Formula & Symmetry & System & Method & Atomic volume [Å^3/atom] & experiment \\
\hline
Hg$_2$Zn$_2$Se$_3$Te & Pm & -2.4% uniaxial strain along [100] & PET-OMAD-S (machine-learned potential) & 26.6 & - \\
cubic GeS & Fm-3m & - & rev-vdW-DF2 & 19.8 & GeS (Pnma): volume = 20.48 Å³/atom (diffraction) \\
TiHf$_2$SiO$_8$ & I-4m2 & - & DFT-PBEsol & 11.4 & - \\
NiPtFe$_2$ & Pmmm & +4.5% biaxial strain in the (010) plane & DFT-PBEsol & 12.6 & - \\
CdP$_2$SnS$_6$ & R-3 & R-3 order with 0% unlike pairs & rev-vdW-DF2 & 23.0 & - \\
ordered W$_{0.5}$Mo$_{0.5}$C & Pmm2 & - & DFT-PBEsol & 10.3 & - \\
Cd$_2$CaAs$_2$ & P-3m1 & - & MACE-MPA-0 (machine-learned potential) & 24.9 & volume = 23.99 Å³/atom (diffraction) \\
Sn$_2$NiCu$_5$ & Amm2 & at 10 GPa & PET-OMat-S (machine-learned potential) & 13.2 & - \\
VHfN$_2$ & P4/mmm & spins ferromagnetic & DFT-PBEsol & 10.1 & - \\
AgSbTi2O6 & R3 & - & MACE-MPA-0 (machine-learned potential) & 14.3 & - \\
smithsonite (ZnCO$_3$) & R-3c & +1.5% biaxial strain in the (10-10) plane & PET-OMat-S (machine-learned potential) & 10.0 & unstrained ZnCO3 (R-3c): volume = 9.39 Å³/atom (diffraction) \\
Zr$_2$As$_3$PS$_{12}$ & Pm & - & DFT-r2SCAN & 27.0 & - \\
ZnMgY$_4$Se$_8$ & F-43m & at 0.5 GPa & MACE-MPA-0+D3(BJ) (machine-learned potential) & 26.9 & - \\
NbKO$_3$ & P4mm & -0.75% uniaxial strain along [110] & DFT-PBEsol & 12.8 & unstrained NbKO3 (P4mm): volume = 12.98 Å³/atom (diffraction) \\
PdAu & R-3m & - & DFT-r2SCAN & 16.3 & - \\
Al$_2$NP & P3m1 & -2% biaxial strain in the (0001) plane & PET-MAD-S 1.6 (machine-learned potential) & 14.5 & - \\
Al$_5$Y$_3$N$_8$ & Cmm2 & - & PET-MAD-S 1.6+D3(BJ) (machine-learned potential) & 10.7 & - \\
Fe$_2$GeS$_2$Se & Pc & - & DFT-PBEsol & 14.1 & - \\
NiAl & R-3m & - & SevenNet-0 (machine-learned potential) & 12.5 & NiAl (Pm-3m): volume = 11.96 Å³/atom (diffraction) \\
BaSb2 & C2/m & - & DFT-PBE & 37.1 & BaSb2 (P21/m): volume = 34.73 Å³/atom (293 K, diffraction) \\
VMnP$_2$ & Pmn2$_1$ & -3% uniaxial strain along [100] & AM05 & 11.8 & - \\
Al$_2$InAsSb$_2$ & P3m1 & - & AM05 & 29.0 & - \\
beta-quartz SiO$_2$ & - & - & DFT-PBEsol & 14.0 & volume = 13.23 Å³/atom (diffraction) \\
PbSi5Ge4C2 & Cm & +1% biaxial strain in the (001) plane & PET-OMat-S (machine-learned potential) & 19.4 & - \\
Sn$_5$CdO$_6$ & P4mm & - & r2SCAN+D3(BJ) & 17.1 & - \\
CsHgSb & P63/mmc & - & DFT-PBEsol & 39.1 & - \\
Ge4C & I-4m2 & - & DFT-PBEsol & 18.4 & - \\
Ruddlesden–Popper Mn$_2$Ca$_3$O$_7$ & Cmc2$_1$ & -1.5% uniaxial strain along [001] & DFT-r2SCAN & 11.1 & unstrained Mn2Ca3O7 (Cmc21): volume = 11.10 Å³/atom (298 K, diffraction) \\
ordered Mg$_{0.2}$Zn$_{0.8}$O & R3m & -1.5% biaxial strain in the (0001) plane & MACE-MPA-0 (machine-learned potential) & 12.2 & - \\
WMo3S8 & P-6m2 & +1% biaxial strain in the (0001) plane & PET-OMat-S+D3(BJ) (machine-learned potential) & 17.8 & - \\
MoTiN & I4$_1$md & -2.4% uniaxial strain along [100] & DFT-PBE & 12.2 & - \\
SnPbSeTe & R3m & - & PET-OMAD-S (machine-learned potential) & 29.7 & - \\